Task: estimate the HSE result for Au2NiIn (I4/mmm, No. 139).
Answer: density of states within about 0.2 eV of the Fermi level 0.339 states/eV per atom, mean Fermi velocity 11.07 10⁵ m/s, shear modulus (Hill average) 21.73 GPa, Young's modulus (Hill average) 61.95 GPa, elastic constant C11 153.6 GPa and elastic constant C12 127.9 GPa

Task: estimate the PET-MAD-S 1.6 (machine-learned potential) result for PbSiGe6 (I-4, No. 82) ((110) biaxial strain, ε = -1.5%).
Answer: energy relative to the unstrained cell 4.131 meV/atom and mean in-plane stress, positive in tension -1.830 GPa

Task: estimate the GW (G0W0@r²SCAN) result for MgZrS2 (P63/mmc) (on the lattice of MgZrSe2).
Answer: computed smallest direct gap 1.192 eV

Experimentally, unstrained NiTiO3 (R-3) has a volume of 10.11 Å³/atom (diffraction).
Task: estimate the rigid-ion Morse (force field) result for ilmenite NiTiO3 (R-3) (+1% uniaxial strain along [0001]).
Answer: volume 10 Å³/atom

Task: estimate the LDA result for CaPbTi2O6 (P4mm, No. 99) (remark: doubtful: it includes the strain energy of another functional's geometry).
Answer: formation energy -3.1 eV/atom

In experiments on Mn5C2 (C2/c), the volume is 9.66 Å³/atom (298 K, diffraction).
Q: What does PET-OMat-S (machine-learned potential) give for Mn5C2 (C2/c, No. 15)?
A: The volume is 9 Å³/atom.

Task: estimate the r²SCAN result for CaZn7O12 (Im-3) (+1% biaxial strain in the (001) plane).
Answer: computed band gap 0.0 eV

Q: What does HSE give for Ga4N2PAs (P3m1, No. 156) (remark: doubtful: it includes the strain energy of another functional's geometry)?
A: The formation energy is -0.2 eV/atom.

Q: What does HSE give for LiAgCrO4 (I-4, No. 82)?
A: The volume is 15 Å³/atom.

Q: What does r²SCAN+rVV10 give for TaVPd (P4mm) (at 4.5 GPa)?
A: The density of states within about 0.2 eV of the Fermi level is 0.851 states/eV per atom.

Q: What does SevenNet-l3i5 (machine-learned potential) give for Mg6AgGa2 (P-62m, No. 189)?
A: The elastic constant C44 is 13.94 GPa, the Poisson's ratio (Hill average) is 0.376, the longitudinal speed of sound in a polycrystal is 4.162 km/s, the transverse speed of sound in a polycrystal is 1.856 km/s and the elastic Debye temperature is 228.7 K.

Q: What does GGA-PBEsol give for ScGa3Al2N6 (C222, No. 21)?
A: The volume is 12 Å³/atom.